Calculated properties

crystal & space group & case & theory & remark & result & lab value \\
\hline
InAlPAs & I212121 & Se substituting for As, 1 in 10 & WC & - & theoretical widest gap near the Fermi level 1.208 eV; theoretical gap between filled and empty levels 0.000 eV & - \\
orthorhombic Ta$_{2}$CuO$_{6}$ & Immm, #71 & substitutional aluminum impurity at the copper site ($\mathrm{Al_{Cu}}$) (site 2 of 2), 1 in 4 & LC-ωPBE & doubtful & theoretical widest gap near the Fermi level 4.917 eV & undoped Ta2CuO6 (phase not stated): band gap = 2.4 eV \\
H6AlO4Br & C2/c & Te substituting for Br, 1 in 4 & DD-r²SCANH & doubtful & theoretical widest gap near the Fermi level 3.807 eV & - \\
monoclinic Ga$_{2}$Cu$_{2}$SeTe$_{3}$ & C2, #5 & - & MS-B86bl & - & theoretical widest gap near the Fermi level 0.386 eV; theoretical gap between filled and empty levels 0.386 eV & - \\
rhombohedral SnCr$_{2}$CdO$_{6}$ & R3, #146 & - & HSE06 & - & theoretical widest gap near the Fermi level 3.514 eV; theoretical gap between filled and empty levels 3.514 eV; largest spin moment on one atom 2.890 μB & - \\
orthorhombic CN & Pnnm, #58 & - & GAM & - & theoretical widest gap near the Fermi level 3.983 eV; theoretical gap between filled and empty levels 3.983 eV & - \\
orthorhombic BeSiN$_{2}$ & - & substitutional selenium impurity at the beryllium site ($\mathrm{Se_{Be}}$), 1 in 8 & GW (G₀W₀@r²SCAN) & - & theoretical widest gap near the Fermi level 3.320 eV; theoretical gap between filled and empty levels 3.320 eV & - \\
rhombohedral BiMgO$_{3}$ & R$\bar{3}$, #148 & - & PBEsol & - & theoretical widest gap near the Fermi level 0.779 eV; theoretical gap between filled and empty levels 0.779 eV & - \\
trigonal RhLiNa$_{2}$H$_{6}$ & P$\bar{3}$m1, #164 & - & DD-r²SCANH & - & theoretical widest gap near the Fermi level 5.366 eV; theoretical gap between filled and empty levels 5.366 eV & - \\
Ba3MnSn2O9 & P-3m1 & - & HSE06 & - & theoretical widest gap near the Fermi level 2.031 eV; theoretical gap between filled and empty levels 2.031 eV; largest spin moment on one atom 2.766 μB & - \\
rhombohedral NbCsCl$_{6}$ & R$\bar{3}$m, #166 & substitutional zirconium impurity at the niobium site ($\mathrm{Zr_{Nb}}$), 1 in 4 & r²SCAN0 & - & theoretical widest gap near the Fermi level 3.051 eV; net spin moment of the cell 1 μB; largest spin moment on one atom 0.122 μB & - \\
In$_{3}$SeF$_{7}$ & - & substitutional chlorine impurity at the fluorine site ($\mathrm{Cl_{F}}$) (site 1 of 3) in a sheet, 1 in 21 & HSE06 & - & theoretical widest gap near the Fermi level 4.451 eV; theoretical gap between filled and empty levels 4.451 eV & - \\
cubic VMg$_{3}$O$_{4}$ & Pm$\bar{3}$m, #221 & substitutional chromium impurity at the vanadium site ($\mathrm{Cr_{V}}$), 1 in 4 & HSE06 & - & theoretical widest gap near the Fermi level 2.405 eV; theoretical gap between filled and empty levels 2.405 eV; net spin moment of the cell 1 μB; largest spin moment on one atom 3.641 μB & - \\
zincblende InP & - & substitutional iron impurity at the indium site ($\mathrm{Fe_{In}}$), 1 in 16 & r2SCAN & - & theoretical widest gap near the Fermi level 0.585 eV; theoretical gap between filled and empty levels 0.585 eV & undoped InP (F-43m): band gap = 1.41 eV \\
Ga4PAs2Sb & P-4m2 & - & HSE06 & - & theoretical widest gap near the Fermi level 1.150 eV; theoretical gap between filled and empty levels 1.150 eV & - \\
Bi3InS6 & Cm & - & LDA & - & theoretical widest gap near the Fermi level 0.804 eV; theoretical gap between filled and empty levels 0.804 eV & - \\
orthorhombic Cd$_{5}$S$_{3}$Se$_{2}$ & Imm2, #44 & neutral vacancy on the sulfur sublattice ($\mathrm{V_{S}}$) (site 2 of 2), 30-atom cell & PBEsol & - & theoretical widest gap near the Fermi level 1.276 eV; theoretical gap between filled and empty levels 1.276 eV & - \\
Na2TlAs & P21/m & neutral Na-on-Tl antisite, 32-atom cell & HISS+SOC & - & theoretical widest gap near the Fermi level 0.798 eV; theoretical gap between filled and empty levels 0.798 eV & - \\
triclinic TaBiO$_{4}$ & P$\bar{1}$, #2 & substitutional silicon impurity at the oxygen site ($\mathrm{Si_{O}}$) (site 8 of 8), 1 in 16 & HSE06 & - & theoretical widest gap near the Fermi level 1.627 eV; theoretical gap between filled and empty levels 1.627 eV & undoped TaBiO4 (P-1): band gap = 2.77 eV (powder, UV-visible diffuse reflectance) \\
BaRhBiO6 & P312 & neutral O interstitial, 27-atom cell & HSE06 & doubtful & theoretical widest gap near the Fermi level 1.197 eV & - \\
trigonal Zn$_{3}$CdSe$_{2}$Te$_{2}$ & P3m1, #156 & - & HISS & - & theoretical widest gap near the Fermi level 1.250 eV; theoretical gap between filled and empty levels 1.250 eV & - \\
orthorhombic In$_{7}$P$_{3}$As$_{4}$ & Imm2, #44 & neutral hydrogen at an interstitial site ($\mathrm{H_{i}}$), 28-atom cell & HSE06 & - & theoretical widest gap near the Fermi level 0.703 eV; theoretical gap between filled and empty levels 0.000 eV & - \\
trigonal TiZr$_{2}$S$_{6}$ & P$\bar{3}$m1, #164 & - & r2SCAN & - & theoretical widest gap near the Fermi level 0.623 eV; theoretical gap between filled and empty levels 0.623 eV & - \\
trigonal FeIn$_{15}$Se$_{16}$ & P3m1, #156 & - & r²SCAN+D3(BJ) & - & theoretical widest gap near the Fermi level 0.262 eV; theoretical gap between filled and empty levels 0.262 eV & - \\